Calculated properties

## IrPtRh$_{2}$ intermetallic [P2/m]
r²SCAN results
density ρ: 17.31 g/cm³
⟨d$_{NN}$⟩: 2.716 Å
average distance d$_{avg}$ from Ir to the 12 nearest atoms: 2.720 Å
average distance d$_{avg}$ from Pt to the 12 nearest atoms: 2.720 Å

## Ti$_{2}$Pt$_{2}$AlSb (titanium platinum aluminum antimonide) [I$\bar{4}$2d]
r²SCAN results
density ρ: 9.333 g/cm³
⟨d$_{NN}$⟩: 2.581 Å
cell length a: 6.091 Å
c: 12.18 Å
avg. NN distance at the Al site (4 neighbors): 2.590 Å

## HfAgGa$_{2}$ intermetallic [P4/mmm]
r²SCAN results
density ρ: 10.30 g/cm³
⟨d$_{NN}$⟩: 2.870 Å
cell length a: 4.177 Å
c: 3.936 Å
avg. NN distance at the Hf site (12 neighbors): 2.898 Å

## ordered K$_{2}$S$_{0.5}$Te$_{0.5}$ [R$\bar{3}$m]
r²SCAN results
density ρ: 2.210 g/cm³
⟨d$_{NN}$⟩: 3.275 Å
cell length a: 5.521 Å
c: 26.98 Å
avg. NN distance at the K site (10 neighbors): 3.697 Å

## Pt$_{2}$B (platinum boride) [Pnnm]
r²SCAN results
density ρ: 16.96 g/cm³
⟨d$_{NN}$⟩: 2.155 Å
cell length a: 4.242 Å
cell length b: 5.639 Å
c: 3.283 Å
avg. NN distance at the Pt site (3 neighbors): 2.163 Å

## RbTaF6 [Fm-3m], +1% uniaxial strain along [001]
r²SCAN results
density ρ: 2.979 g/cm³
⟨d$_{NN}$⟩: 2.020 Å
shortest bond length from Ta to its first coordination sphere: 1.907 Å
longest Ta–neighbour distance in the first coordination sphere: 1.908 Å
average transverse strain: -0.053 %

## CaBeSi2N4 [I-4]
r²SCAN results
density ρ: 3.240 g/cm³
⟨d$_{NN}$⟩: 1.832 Å
cell length a: 4.668 Å
c: 7.589 Å
avg. NN distance at the Be site (4 neighbors): 1.940 Å

## ZrTaFeAl$_{3}$ intermetallic [R3m]
r²SCAN results
density ρ: 7.109 g/cm³
⟨d$_{NN}$⟩: 2.684 Å
cell length a: 5.172 Å
c: 12.37 Å
avg. NN distance at the Ta site (16 neighbors): 3.042 Å

## RbAuSe (rubidium gold selenide) [Cmcm]
HSE results
density ρ: 5.781 g/cm³
⟨d$_{NN}$⟩: 2.788 Å
cell length a: 6.921 Å
cell length b: 8.446 Å
c: 7.104 Å
avg. NN distance at the Rb site (13 neighbors): 3.855 Å
expt.: a = 6.782, b = 8.332, c = 6.744 Å (diffraction, on the paper's own axes)

## Lu4C2SSe [P-6m2]
GGA-PBEsol results
density ρ: 9.922 g/cm³
⟨d$_{NN}$⟩: 2.519 Å
cell length a: 3.584 Å
c: 12.56 Å
avg. NN distance at the Lu site (3 neighbors): 2.430 Å

## KLiCdO$_{2}$ (potassium lithium cadmium oxide) [P3m1]
r²SCAN results
density ρ: 4.338 g/cm³
⟨d$_{NN}$⟩: 2.237 Å
cell length a: 3.492 Å
c: 6.905 Å
avg. NN distance at the O site (4 neighbors): 2.209 Å

## Y$_{6}$ZnGeN$_{8}$ [P$\bar{4}$2m]
r²SCAN results
density ρ: 4.939 g/cm³
⟨d$_{NN}$⟩: 2.117 Å
cell length a: 5.106 Å
c: 10.10 Å
avg. NN distance at the Y site (4 neighbors): 2.260 Å

## HfPSe [Immm]
r²SCAN results
density ρ: 8.455 g/cm³
⟨d$_{NN}$⟩: 2.580 Å
cell length a: 3.573 Å
cell length b: 5.009 Å
c: 12.66 Å
avg. NN distance at the Hf site (8 neighbors): 2.739 Å

## A15 V3Pt [Pm-3n]
r²SCAN results
density ρ: 10.56 g/cm³
⟨d$_{NN}$⟩: 2.462 Å
cell length a: 4.783 Å
avg. NN distance at the Pt site (12 neighbors): 2.674 Å
expt.: a = 4.808 Å (cubic)

## Pt$_{2}$Cu$_{5}$Ni intermetallic [I4/mmm]
r²SCAN results
density ρ: 12.87 g/cm³
⟨d$_{NN}$⟩: 2.591 Å
cell length a: 5.183 Å
c: 7.366 Å
average distance d$_{avg}$ from Ni to the 12 nearest atoms: 2.596 Å
average distance d$_{avg}$ from Cu to the 12 nearest atoms: 2.596 Å

## ZrTiOSe [P$\bar{6}$m2]
r²SCAN results
density ρ: 6.589 g/cm³
⟨d$_{NN}$⟩: 2.338 Å
cell length a: 3.424 Å
c: 11.62 Å
avg. NN distance at the O site (6 neighbors): 2.235 Å

## AlGa3P4 [Amm2]
r²SCAN results
density ρ: 3.490 g/cm³
⟨d$_{NN}$⟩: 2.345 Å
cell length a: 3.869 Å
cell length b: 9.436 Å
c: 9.385 Å
average distance d$_{avg}$ from Al to the 4 nearest atoms: 2.367 Å

## Ru$_{2}$Rh intermetallic [I4/mmm]
r²SCAN results
density ρ: 12.42 g/cm³
⟨d$_{NN}$⟩: 2.643 Å
cell length a: 2.677 Å
c: 11.38 Å
avg. NN distance at the Rh site (12 neighbors): 2.697 Å

## Sc$_{2}$C (scandium carbide) [Fd$\bar{3}$m]
r²SCAN results
density ρ: 3.178 g/cm³
⟨d$_{NN}$⟩: 2.293 Å
cell length a: 9.481 Å
avg. NN distance at the Sc site (3 neighbors): 2.293 Å

## YScAg2Ge2 [P3m1]
r²SCAN results
density ρ: 6.878 g/cm³
⟨d$_{NN}$⟩: 2.719 Å
cell length a: 4.405 Å
c: 7.110 Å
average distance from the Ag site to the atoms in its nearest-neighbour shell: 2.714 Å

## K2ScSbTe2S2 [P2/m]
r²SCAN results
density ρ: 3.914 g/cm³
⟨d$_{NN}$⟩: 2.910 Å
cell length a: 7.260 Å
cell length b: 4.201 Å
c: 8.250 Å
conventional unit-cell parameter β: 107.9 degrees

## SeOCl$_{2}$ [P2$_{1}$/m]
r2SCAN+D3(BJ) results
density ρ: 2.780 g/cm³
⟨d$_{NN}$⟩: 1.924 Å
cell length b: 10.64 Å
c: 4.406 Å
conventional unit-cell parameter β: 93.58 degrees
average distance from the Cl site to the atoms in its nearest-neighbour shell: 2.248 Å

## MoSnS$_{3}$Se [C2/m]
r²SCAN results
density ρ: 4.667 g/cm³
⟨d$_{NN}$⟩: 2.464 Å
cell length a: 13.01 Å
cell length b: 6.829 Å
c: 7.544 Å
conventional unit-cell parameter β: 124.1 degrees

## ZrTiNb$_{2}$Si$_{2}$ (zirconium titanium niobium silicide) [P4mm]
r²SCAN results
density ρ: 6.067 g/cm³
⟨d$_{NN}$⟩: 2.694 Å
cell length a: 3.774 Å
c: 7.321 Å
avg. NN distance at the Nb site (8 neighbors): 2.695 Å

## MoNb$_{4}$N$_{5}$ (molybdenum niobium nitride) [P$\bar{6}$m2]
GGA-PBEsol results
density ρ: 8.497 g/cm³
⟨d$_{NN}$⟩: 2.200 Å
cell length a: 2.924 Å
c: 14.19 Å
avg. NN distance at the Mo site (6 neighbors): 2.175 Å

## Sn$_{3}$SeS$_{5}$ [P3m1]
r2SCAN+D3(BJ) results
density ρ: 4.666 g/cm³
⟨d$_{NN}$⟩: 2.588 Å
cell length a: 3.687 Å
c: 18.00 Å
avg. NN distance at the Sn site (6 neighbors): 2.593 Å

## ZrTiTa$_{2}$Mo$_{6}$ intermetallic [Amm2]
r²SCAN results
density ρ: 10.74 g/cm³
⟨d$_{NN}$⟩: 2.717 Å
cell length a: 3.201 Å
cell length b: 4.637 Å
c: 22.44 Å
average distance d$_{avg}$ from Ti to the 8 nearest atoms: 2.809 Å

## In$_{3}$AlSbAs$_{3}$ [R3m]
r²SCAN results
density ρ: 5.194 g/cm³
⟨d$_{NN}$⟩: 2.599 Å
cell length a: 4.333 Å
c: 42.35 Å
avg. NN distance at the Al site (4 neighbors): 2.608 Å

## Ca$_{6}$NiPd$_{2}$In$_{3}$ intermetallic [Cmmm]
r²SCAN results
density ρ: 4.839 g/cm³
⟨d$_{NN}$⟩: 3.094 Å
cell length a: 5.024 Å
cell length b: 15.03 Å
c: 7.785 Å
average distance d$_{avg}$ from Pd to the 8 nearest atoms: 3.038 Å

## HgRa2SeO6 [Fm-3m]
r²SCAN results
density ρ: 9.310 g/cm³
⟨d$_{NN}$⟩: 2.118 Å
cell length a: 8.389 Å
avg. NN distance at the Hg site (6 neighbors): 2.356 Å

## Ba$_{2}$Mg$_{2}$O$_{2}$SeTe [P3m1]
r²SCAN results
density ρ: 4.529 g/cm³
⟨d$_{NN}$⟩: 2.280 Å
cell length a: 4.320 Å
c: 12.75 Å
average distance from the Mg site to the atoms in its nearest-neighbour shell: 1.896 Å

## NaCaSb [F-43m]
r²SCAN results
density ρ: 3.071 g/cm³
⟨d$_{NN}$⟩: 3.190 Å
cell length a: 7.366 Å
avg. NN distance at the Sb site (8 neighbors): 3.190 Å